Simulation summary

1. Ti2TaGa2C2 [P-3m1]: r²SCAN B0 156 GPa
2. NaCaAlTeO6 [P312]: a hybrid's calculation of manganese's light (HSE06 ΔSCF on r2SCAN+U's structure, scaled to measurement) Mn²⁺ emission energy 2.44 eV
3. KTaW8Se6S12 [P63/mmc]: r2SCAN+rVV10 density 6.58 g cm⁻³, signed distance to the hull of all other phases (positive above) 12 meV per atom, cohesive energy 5.51 eV atom⁻¹
4. YGa8Al7As16(110) surface [I-42m]: r²SCAN surface energy per unit area 0.73 J/m^2